Calculated properties

Crystal; Symmetry; System; experiment; Theory; Remark; Result
ordered W0.5Mo0.5S2; #187; on the lattice of WMoSe4; -; optB88-vdW; -; lowest optical phonon at the zone centre (negative if imaginary) 16.78 cm⁻¹
ScTaH2; #47; -; -; PET-MAD-S 1.6 (machine-learned potential); -; "shear modulus (Hill average) 66.95 GPa; Young's modulus (Hill average) 169.7 GPa; Poisson's ratio (Hill average) 0.268; longitudinal speed of sound in a polycrystal 5.019 km/s; transverse speed of sound in a polycrystal 2.827 km/s; elastic Debye temperature 417.3 K"
hexagonal yttrium oxysulfide; #164; -; -; PET-OMat-S (machine-learned potential); -; volume 16.6 Å³/atom
Ca2NiMoO6; Fm-3m; -; -; PBEsol; doubtful; mean electron effective mass 0.55 m_e
ZrSn3S8; #166; -2% uniaxial strain along [0001]; -; PBE; -; "lattice constant a 7.494 Å; lattice constant c 17.87 Å; density 4.035 g/cm³; mean distance to the nearest neighbour 2.594 Å; shortest distance from S to its first shell of neighbours 2.589 Å; longest distance from S to its first shell of neighbours 2.602 Å"
B2 TiAu; Pm-3m; -; TiAu (orthorhombic Pmma): ordered moment 0.15 μB (for Ti, neutron diffraction); LDA; -; "density of states within about 0.2 eV of the Fermi level 1.861 states/eV per atom; mean Fermi velocity 2.489 10⁵ m/s; largest spin moment on one atom 0.000 μB"
ordered Ge0.2Si0.8C; #156; -; -; GFN1-xTB (tight binding); -; mean electron effective mass 0.84 m_e
SiC (silicon carbide); #187; -; -; PBEsol; -; "density of states within about 0.2 eV of the Fermi level 0.282 states/eV per atom; mean Fermi velocity 10.90 10⁵ m/s; energy relative to the Pmma structure 788.6 meV/atom"
GaAl2BN4; #8; -; -; r2SCAN+rVV10; -; mean electron effective mass 0.38 m_e
CoFe; R-3m; -; CoFe (CuZn type, Pm-3m): ordered moment 3 μB (for Fe, ordered state); r2SCAN; -; "density of states within about 0.2 eV of the Fermi level 0.767 states/eV per atom; mean Fermi velocity 3.545 10⁵ m/s; spin polarisation near the Fermi level -67.47 %; largest spin moment on one atom 2.788 μB"
ω-titanium; -; -1.6% biaxial strain in the (11-20) plane; -; PBEsol; -; "density of states within about 0.2 eV of the Fermi level 0.961 states/eV per atom; energy relative to the unstrained cell 6.503 meV/atom; mean in-plane stress, positive in tension -3.875 GPa"
Ga2B2N3As; #25; at 4 GPa; -; rev-vdW-DF2; -; "longest distance from N to its first shell of neighbours 1.791 Å; change in volume -9.496 %"
phenacite-type germanium nitride; -; -; Ge3N4 (Fd-3m): shear modulus 188 GPa (laser ultrasonics); PBE; -; "shear modulus (Hill average) 78.82 GPa; Young's modulus (Hill average) 205.5 GPa; elastic constant C11 281.2 GPa; elastic constant C12 143.5 GPa; elastic constant C13 84.08 GPa"
Co3Cu3Sn2; #38; -3% biaxial strain in the (001) plane; -; PBEsol; -; "density of states within about 0.2 eV of the Fermi level 0.922 states/eV per atom; spin polarisation near the Fermi level -45.19 %; largest spin moment on one atom 0.852 μB; energy relative to the unstrained cell 21.18 meV/atom; mean in-plane stress, positive in tension -8.836 GPa"
LiSc2Pt; #225; -; -; LDA; -; "density of states within about 0.2 eV of the Fermi level 0.743 states/eV per atom; mean Fermi velocity 2.282 10⁵ m/s"
BC8 silicon; -; at 1.5 GPa; Si (diamond, Fd-3m) at ambient pressure: highest zone-centre phonon 15.56 THz (Raman spectroscopy); EDIP (force field); without LO-TO splitting; highest zone-center phonon frequency 553 cm-1